First-principles data

MnCo7 [P-6m2] by MEAM (force field) => volume 11 Å³ per atom
GeSi₂O₆ [C222, orthorhombic] by GLLB-SC => theoretical smallest direct gap 8.216 eV
Cu₄P₃S₄ [P1̄, triclinic] by LAK (remark: doubtful: it includes the strain energy of another functional's geometry) => formation energy -0.3 eV per atom
LaGa₆Al [P4/mmm, tetragonal], +3% strain along [110], no Poisson relaxation by DFT-r2SCAN (remark: doubtful) => density of states within about 0.2 eV of the Fermi level 0.357 states/eV per atom, energy relative to the unstrained cell 3.879 meV/atom
Mg₂AsN₃ [Cmce, orthorhombic] by DFT-r2SCAN => electron effective mass 0.26 electron masses
Li₂LuMnSe₄ [P2/m, monoclinic] by DFT-r2SCAN => formation energy -1.4 eV per atom
BaGd₂Te₃ [C2/m, monoclinic] by DFT-PBEsol => volume 33 Å³ per atom
calcium ferrite-type CaAl₂O₄ [Pnma, orthorhombic], at a pressure of 12 GPa by DFT-r2SCAN => theoretical smallest direct gap 5.491 eV
Heusler-type trimanganese silicide, -0.5% uniaxial deformation along [111] by v2-sregTM => theoretical band gap 0.0 eV; vs lab value: unstrained Mn3Si (Fm-3m): band gap 0 eV (metallic, no gap)
MoIrNi [P21/m] by SevenNet-l3i5 (machine-learned potential) (remark: doubtful: it relaxed to a cell whose proportions differ from the given one's by over 8%) => shear modulus (Hill average) 37.51 GPa, Young's modulus (Hill average) 107.6 GPa, Poisson's ratio (Hill average) 0.434, longitudinal speed of sound in a polycrystal 4.787 km/s, transverse speed of sound in a polycrystal 1.631 km/s, elastic Debye temperature 231.2 K
carbon dioxide-III, at a pressure of 2 GPa by rev-vdW-DF2 => electron effective mass 1.44 electron masses
scheelite-type calcium molybdate [I4₁/a, tetragonal] by HSE06@PBE => theoretical smallest direct gap 5.216 eV; vs lab value: band gap 3.79 eV (tetragonal scheelite, powder, UV-vis diffuse reflectance)
Hg₇Se₅Te₂ [R3m, rhombohedral] by DFT-r2SCAN => formation energy -0.2 eV per atom
CuAlOSe [P4/nmm, tetragonal], at a pressure of 0.5 GPa by r2SCAN+rVV10 => lattice constant a 3.508 Å, lattice constant c 8.693 Å, density 5.759 g/cm³, mean distance to the nearest neighbour 2.206 Å, shortest distance from Al to its first shell of neighbours 1.928 Å, longest distance from Al to its first shell of neighbours 1.928 Å
ZnSc₂O [R3̄m, rhombohedral] by DFT-HSE06 => formation energy -1.6 eV per atom
RaCrF₆ [R3̄m, rhombohedral] by DFT-r2SCAN => theoretical band gap 0.0 eV